SnBiPd in No. 160 by LDA (remark: doubtful: it includes the strain energy of another functional's geometry) -> formation energy -0.11 eV/atom
PdIrBa2O6 in No. 225 by mBEEF -> density of states within about 0.2 eV of the Fermi level 1.351 states/eV per atom
C8H6CrS4 in No. 2 by rVV10 -> hole mass (harmonic mean over directions) 3.689 m_e, shear modulus (Hill average) 3.90 GPa, Young's modulus (Hill average) 10.31 GPa, Poisson's ratio (Hill average) 0.322
Ni2Co3RuSi4 in C2/m by r²SCAN -> density 7.103 g/cm³, mean distance to the nearest neighbour 2.333 Å, lattice constant a 9.684 Å, lattice constant b 7.488 Å, lattice constant c 8.128 Å, β of the conventional cell 126.4 °
post-aragonite CaCO3 in Pmmn by PET-OMat-S (machine-learned potential) -> volume 11.1 Å³/atom; vs expt.: CaCO3 (R-3c): volume 12.25 Å³/atom (295 K, diffraction)
Mo5MgS8 in No. 216 by PBEsol -> longitudinal speed of sound in a polycrystal 6.011 km/s, transverse speed of sound in a polycrystal 2.587 km/s, elastic Debye temperature 331.5 K
AlKTe2 in No. 15 by SCAN+rVV10 -> formation energy -0.87 eV/atom
CdZrHfC in No. 38, shear strain of +3.38% between the [100] and [010] directions by r²SCAN -> mean distance to the nearest neighbour 2.396 Å, shortest distance from Zr to its first shell of neighbours 2.243 Å, longest distance from Zr to its first shell of neighbours 2.331 Å